Formula	Space group	Method	Birefringence in HSE06	Refractive index in HSE06	lab value
BeCdS2	Pna21, orthorhombic	HSE06, on the structure from r2SCAN, of the electrons alone, at long wavelengths	0.051	2.270	-
AlGeP	P3m1, trigonal	HSE06, on the structure from r2SCAN, of the electrons alone, at long wavelengths	0.060	3.073	-
ZnNd2BaO5	I4/mcm, tetragonal	HSE06, on the structure from r2SCAN, of the electrons alone, at long wavelengths	0.018	2.040	-
GeSiO4	I-4, tetragonal	HSE06, on the structure from r2SCAN, of the electrons alone, at long wavelengths	0.008	1.519	-
ZrCuNaS3	Cmcm, orthorhombic	HSE06, on the structure from r2SCAN, of the electrons alone, at long wavelengths	0.674	2.620	-
tuite (tricalcium phosphate)	-	HSE06, on the structure from r2SCAN, of the electrons alone, at long wavelengths	0.020	1.712	refractive index 1.701 (at 589 nm, in the basal plane, immersion method); Ca3(PO4)2 (α, P21/c): size of the birefringence 0.003
silicon monosulfide (SiS)	Pnma, orthorhombic	HSE06, on the structure from r2SCAN+D4, of the electrons alone, at long wavelengths	0.667	3.566	-
Pd3K2S4	Fddd, orthorhombic	HSE06, on the structure from r2SCAN+rVV10, of the electrons alone, at long wavelengths	0.399	2.434	-
SnHfO4	P2/c, monoclinic	HSE06, on the structure from r2SCAN, of the electrons alone, at long wavelengths	0.052	2.003	-
SrTiAs2O8	C2/m, monoclinic	HSE06, on the structure from r2SCAN, of the electrons alone, at long wavelengths	0.068	1.824	-
Y2NaF7	R-3m, rhombohedral	HSE06, on the structure from r2SCAN, of the electrons alone, at long wavelengths	0.004	1.455	-
palmierite-type Nb2Ba3O8	-	HSE06, on the structure from r2SCAN, of the electrons alone, at long wavelengths	0.031	1.852	-
TiLu2O5	Cmcm, orthorhombic	HSE06, on the structure from r2SCAN+rVV10, of the electrons alone, at long wavelengths	0.059	1.963	-
Pb3ZnTa2O9	Cm	HSE06, on the structure from r2SCAN, of the electrons alone, at long wavelengths	0.052	2.301	-
rocksalt barium oxide	-	HSE06, on the structure from r2SCAN+rVV10, of the electrons alone, at long wavelengths	0.000	1.918	refractive index 1.98 (at 589.3 nm, 293 K)
ScYSe3	Pnma, orthorhombic	HSE06, on the structure from r2SCAN+rVV10, of the electrons alone, at long wavelengths	0.091	2.817	-
lithium scandate (LiScO2)	I41/amd, tetragonal	HSE06, on the structure from r2SCAN, of the electrons alone, at long wavelengths	0.005	1.924	-
Al3AgAs2Te2	P-4m2, tetragonal	HSE06, on the structure from r2SCAN+rVV10, of the electrons alone, at long wavelengths	0.054	2.783	-